r²SCAN predicts that PtPdCo (P-3m1, no. 164) has an atomic volume of 14.0 Å^3/atom. r²SCAN predicts that InTlCs2F6 (Fm-3m, no. 225) has an atomic volume of 21.1 Å^3/atom. r²SCAN gives WFeCoCs3N4 (P-1, no. 2) an atomic volume of 23.9 Å^3/atom. r²SCAN predicts that Pb2Rh2Hf3 (I4/mmm, no. 139) has an atomic volume of 21.4 Å^3/atom. r²SCAN gives CuAu (Pmma) an atomic volume of 14.5 Å^3/atom. When CuAu (P4/mmm) is measured, the volume is 14.39 Å³/atom (diffraction). r²SCAN+rVV10 gives NiAuBe (P4mm) an atomic volume of 11.7 Å^3/atom. r²SCAN+rVV10 gives Ni(BF4)F2 (C2/m) an atomic volume of 11.0 Å^3/atom. HSE06+D3 gives TlBi5B10O24 (Pm) an atomic volume of 11.4 Å^3/atom. r²SCAN gives HgAgKGeS4 (I-4, no. 82) an atomic volume of 24.1 Å^3/atom. r²SCAN gives Al3Na4HSi3O14 (Cc, no. 9) an atomic volume of 13.7 Å^3/atom. GGA-PBEsol gives MgCoIr (Cmcm) an atomic volume of 14.1 Å^3/atom. HSE gives Hf2Sc2Mg2O9 (P-3c1, no. 165) an atomic volume of 11.6 Å^3/atom. r²SCAN gives ordered In0.5Ga0.5Te0.5Se0.5 (Pnma, no. 62) an atomic volume of 31.7 Å^3/atom. r²SCAN predicts that Dy6Ge2SiS14 (P3, no. 143) has an atomic volume of 21.0 Å^3/atom. r²SCAN predicts that Nb2O3 (diniobium trioxide) (R-3, no. 148) has an atomic volume of 13.7 Å^3/atom. r²SCAN predicts that FeMn3Sb4 (P-3m1, no. 164) has an atomic volume of 21.1 Å^3/atom.